hexagonal LaAg3Al2 (space group P6/mmm) by r2SCAN → net spin moment 0.0 μ_B/atom
monoclinic Re3BeAlSi4 (space group Cm) by r2SCAN → volume 13 Å³ per atom
CaF2 (space group Fm-3m) by r2SCAN → volume 13 Å³ per atom [lab value: volume = 13.50 Å³/atom (100 K, diffraction)]
D022 tantalum trialuminide by r2SCAN → charge-current spin polarization Pj (majority spin positive) 0.0 %
LuAg4 (space group I4/m) by r2SCAN → net spin moment 0.0 μ_B/atom
CuZn2 (space group I41/amd), no spin by r2SCAN → formation energy -0.1 eV per atom [lab value: CuZn2 (phase not stated): formation enthalpy = -10.4 kcal/mol (298 K)]
tetragonal BaNb4O6 (space group P4/mmm) by r2SCAN+rVV10 → flat-surface absorptance averaged over the solar spectrum 59 %, Q_LSP (−ε′/ε″) at 633 nm 0.00, optical reflectivity at a wavelength of 633 nm 42 %, visible light transmittance of a film 10 nm thick 37 %
rhombohedral Ba2AsBr (space group R-3m) by r2SCAN+rVV10 → DOS effective mass of electrons mde 1.09 m_0, lightest principal electron mass 0.44 m_0, effective electron mass mn* in the direction of largest mass 0.46 m_0, splitting between the lowest and next conduction bands at the conduction band minimum 2.24 eV, hole density-of-states effective mass 9.56 m_0, lowest hole effective mass in any crystal direction 2.36 m_0
CsCl-type ScAl by PBEsol with the coupling to phonons → Sommerfeld coefficient 2.08 mJ/(mol K²)
triclinic SbAsI4Br2 (space group P1), window: 150 450 by r2SCAN+rVV10 → frequency of the most intense Raman mode in the 150–450 cm⁻¹ range 168 1/cm, Raman scattering efficiency of the strongest peak in the 150–450 cm⁻¹ range 2111.3 10⁻⁹ per cm and steradian, Raman efficiency summed over all non-longitudinal modes between 150 and 450 cm⁻¹ 6249.2 10⁻⁹ per cm and steradian, peak area of the strongest Raman mode in the 150–450 cm⁻¹ region normalized to the area of the entire spectrum 11 %, highest Γ-point phonon frequency without LO–TO splitting 208 1/cm
rhombohedral terbium oxide chloride (space group R-3m), temperature: 300, mass of: Cl, mass: 79.9 by Boltzmann equation in r2SCAN+rVV10, with Cl's mass set to 79.9 → Tr(κph)/3 at T = 300 K from the phonon Boltzmann equation at the r2SCAN level, with one atomic species assigned a different mass 11.72 W m⁻¹ K⁻¹, lattice thermal conductivity along the most conductive direction at 300 K (BTE, r2SCAN, atomic mass of one element changed) 16.76 W m⁻¹ K⁻¹, r2SCAN BTE phonon thermal conductivity κph in the direction of poorest heat conduction at 300 K, with one element assigned a different mass 1.63 W m⁻¹ K⁻¹, lattice thermal conductivity anisotropy κ_max/κ_min at 300 K with one element's mass changed (BTE, r2SCAN) 10.28, mean phonon thermal conductivity of the isotopically pure crystal at 300 K from the Boltzmann transport equation in r2SCAN, with the mass of one element altered 12.33 W m⁻¹ K⁻¹, average frequency-normalised phonon broadening at 300 K from Boltzmann transport in r2SCAN with a modified mass for one element 0.9 %
full-Heusler LuNi2Sn by r2SCAN+rVV10 → mean absorption cross section per unit volume of a small sphere in water at wavelengths from 700 to 1350 nm 5.8 μm² per μm³, mean absorption cross section per unit volume of a small sphere in water at wavelengths from 400 to 700 nm 19.7 μm² per μm³